TiTa3B2N2 [Pmmn] by r²SCAN -> calculated band gap 0.0 eV
TiThO4 [I41/amd, No. 141] by HSE -> calculated band gap 5.6 eV
Lu8Na3K3O15 [P3m1, No. 156] by r2SCANh -> calculated band gap 3.8 eV
KNaN2O6 [R3m, No. 160] by r2SCANh -> calculated band gap 4.5 eV
RbAg [Pm-3m] by r2SCAN+rVV10 -> calculated band gap 0.0 eV
Li3VS4 [I-42m] by r2SCAN+rVV10 -> calculated band gap 1.9 eV
La4CNTeCl3 [R3m, No. 160] by r2SCAN+D4 -> calculated band gap 0.6 eV
Cs2KMoF6 [Fm-3m] by HSE -> calculated band gap 4.4 eV
YbTlI3 [R-3, No. 148] by HSE -> calculated band gap 3.0 eV
Li2O [Pnma] by HSE -> calculated band gap 7.5 eV; vs experimental value: Li2O (Fm-3m): band gap = 8.0 eV (single crystal)
CuSrSeF [P4/nmm, No. 129] by HSE -> calculated band gap 2.6 eV; vs experimental value: CuSrSeF (P4/nmm): optical gap = 2.8 eV (at an unstated temperature, by optical transmission, on a film)
MnO3Cl [Cmc21, No. 36] by GGA-PBE -> calculated band gap 2.1 eV
SbF3 [R-3] by r2SCAN+rVV10 -> calculated band gap 5.2 eV; vs experimental value: SbF3 (Ama2): optical gap = 4.3 eV (UV-vis-NIR absorption edge)
PtSrO3 [P63/mmc, No. 194] by HSE -> calculated band gap 3.4 eV
Na3Al(BO3)2 [P-3m1], start: r²SCAN by GW (G₀W₀@r2SCAN) -> calculated band gap 6.2 eV
molybdenum(VI) nitride trichloride [P42nm, No. 102] by HSE -> calculated band gap 2.9 eV
Ga3CuSc2 [I-42d, No. 122] by HSE06 with spin-orbit coupling -> calculated band gap 0.0 eV
pyrargyrite silver orthothioantimonite [R3c, No. 161] by HSE06+D3 -> calculated band gap 1.4 eV; vs experimental value: band gap = 1.8 eV (pyrargyrite)
lithium metaborate [Pnma, No. 62] by r2SCAN+rVV10 -> calculated band gap 6.2 eV; vs experimental value: LiBO2 (P21/c): optical gap = 7.56 eV (vacuum-UV transmission cutoff)
LuTiO2 [Fm-3m] by r²SCAN -> calculated band gap 0.0 eV
potassium metatitanate [Cmcm, No. 63] by HSE -> calculated band gap 5.2 eV
MgCuTeSe3 [P21, No. 4] by HSE -> calculated band gap 0.0 eV
InAuRb2 [Cmcm, No. 63] by r²SCAN -> calculated band gap 0.0 eV
LaAgCs2Cl6 [Fm-3m, No. 225] by r²SCAN -> calculated band gap 4.0 eV
AsSeI [P21/m, No. 11] by GGA-PBE -> calculated band gap 1.2 eV
Ni4Be4P [P63/mmc] by r²SCAN -> calculated band gap 0.0 eV
MgCuAs [F-43m] by r²SCAN -> calculated band gap 0.0 eV
Li7NbN4 [I-42m] by HSE -> calculated band gap 4.4 eV
Co2Ba4S4I5 [I4/m, No. 87] by r2SCAN+rVV10 -> calculated band gap 0.4 eV
LiMn2O2(PO4) [P-1] by r2SCAN+U -> calculated band gap 1.5 eV
zirconium(II) iodide [R-3, No. 148] by r2SCAN+D3 -> calculated band gap 0.4 eV; vs experimental value: ZrI2 (α (β-MoTe2 type), P21/m): band gap = 0.1 eV (approximate, electrical)
Co2RhSn2 [Pmc21] by r²SCAN -> calculated band gap 0.0 eV